Computed values

Within r²SCAN, tetragonal BeHgZn2Te4 (I-4) is found to have a volume of 28 Å³/atom. rhombohedral Y3ScO6 (R-3) (under uniaxial strain of +2% in the [11-20] direction, other dimensions fixed) was studied in HSE, where its theoretical band gap equals 6.1 eV. Within HSE, GaAl2P3 (Immm) is found to have a theoretical band gap of 0.0 eV. Within RPA@r²SCAN, rock-salt ZrC (Fm-3m) is found to have a formation energy of -1.0 eV/atom. Experimentally, it has a formation enthalpy of -188 kJ/mol (298 K). monoclinic MgZn2SSe2 (Cm) was studied in r²SCAN, where its density equals 4.202 g/cm³, its mean distance to the nearest neighbour equals 2.401 Å, its lattice constant a equals 13.30 Å, its lattice constant b equals 3.994 Å, its lattice constant c equals 5.667 Å and its β of the conventional cell equals 115.0 °. orthorhombic La3Zn2Si (Cmmm) was studied in HSE (remark: without LO-TO splitting), where its highest zone-center phonon equals 242 cm-1. cubic ordered Na0.25Li0.75Br (Pm-3m) was studied in r²SCAN, where its formation energy equals -1.8 eV/atom. Within r²SCAN+D4, triclinic CuSeO3 (P-1) (at 6 GPa) (remark: not the ground state) is found to have a theoretical band gap of 0.9 eV. When CuSeO3 (phase not stated) at ambient pressure is measured, the band gap is 3.9 eV. Within optB88-vdW, MoTa4NbC6 (P3m1) is found to have a theoretical band gap of 0.0 eV. YRuCu (Imma) was studied in HSE, where its lowest optical phonon at the zone centre (negative if imaginary) equals 113.5 cm⁻¹. Within HSE, orthorhombic perovskite BiInO3 (Pna21) ((010)-plane biaxial strain: +1.5%) is found to have a lattice constant a of 6.025 Å, a lattice constant b of 5.539 Å, a lattice constant c of 8.649 Å, a density of 8.556 g/cm³, a mean distance to the nearest neighbour of 2.143 Å and a shortest distance from Bi to its first shell of neighbours of 2.138 Å. Experiment gives BiInO3 (Pna21) a = 5.955, b = 5.602, c = 8.386 Å (diffraction, on the paper's own axes). TaNb5As2P4 (Imm2) (-2% biaxial strain in the (001) plane) was studied in GGA-PBEsol, where its lowest optical phonon at the zone centre (negative if imaginary) equals 60.36 cm⁻¹. hexagonal Mg2CdO3 (P-6m2) was studied in GGA-PBEsol (remark: without LO-TO splitting), where its highest zone-center phonon equals 599 cm-1. hexagonal IrSb (P63/mmc) (under uniaxial strain of +3.6% in the [1-100] direction) was studied in WC, where its density of states within about 0.2 eV of the Fermi level equals 0.498 states/eV per atom and its mean Fermi velocity equals 7.209 10⁵ m/s. Within HISS, trigonal FePd2Al3 (P-3m1) (remark: not the ground state) is found to have a theoretical band gap of 0.0 eV. orthorhombic CsAuTe (Cmcm) was studied in r²SCAN, where its static dielectric constant equals 8.